First-principles data

formula & space group & system & functional & result & lab value \\
\hline
Fe2SiO4 (iron(II) orthosilicate) & Pnma & - & optB86b-vdW & spin moment per Fe atom 3.36 Bohr magnetons & ordered moment = 4 μB (fayalite, for Fe, 10 K, M2 site, neutron diffraction) \\
Eu2O2(SO4) (europium oxysulfate) & C2/c & - & revPBE & a 13.949 Å; lattice parameter b 4.299 Å; c-axis lattice parameter 8.376 Å; lattice parameter β 107.96 deg & - \\
CrSi & P213 & - & RPBE & spin moment per Cr atom 0.62 Bohr magnetons & - \\
monoclinic copper difluoride & P2_1/c & - & r2SCAN+D3 & spin moment per Cu atom 0.74 Bohr magnetons & ordered moment = 0.75 μB (monoclinic distorted rutile, for Cu, neutron powder diffraction) \\
InSb2Se4Br & C2/m & - & DFT-HSE06 & E_form -0.47 eV/atom & - \\
rock-salt strontium monoselenide & Fm-3m & crystal structure from r2SCAN with D4 dispersion & DFT-r2SCAN & electronic dielectric constant 4.70 & electronic permittivity = 4.9 (rock-salt) \\
Cu3Au-type HfRh3 & - & - & SCAN & longitudinal sound velocity 5.61 km/s; speed of sound (shear) 3.12 km/s; θ_D 418 K & Debye temperature = 400 K (calorimetric, annealed 3 h at 1700 C) \\
TiCoSn & F-43m & - & HSEsol & volume 17.2 Å³ per atom & volume = 18.08 Å³/atom (diffraction) \\